{"formula": "Zn₅S₂SeTe₂", "sg": "Cm", "case": "+2% biaxial strain in the (001) plane, other dimensions held", "xc": "DFT-PBEsol", "remark": "without LO-TO splitting", "highest phonon wavenumber at q = 0 (without LO–TO splitting) [1/cm]": 293}
{"formula": "AgF₃ (silver trifluoride)", "sg": "R3̄c", "xc": "hybrid DFT (HSE06)", "remark": "doubtful", "mean atomic volume [Å³/atom]": 16.8}
{"formula": "CuAlS₂ (copper aluminum disulfide)", "sg": "P6₃/mmc", "xc": "DFT-PBEsol", "static dielectric constant ε0": 9.9, "measured": "CuAlS2 (I-42d): static permittivity = 7"}
{"formula": "NiSe₂ (nickel diselenide)", "sg": "P3̄m1", "xc": "OFR2", "electronic density of states near the Fermi level (within about 0.4 eV) [states/eV per atom]": 0.467}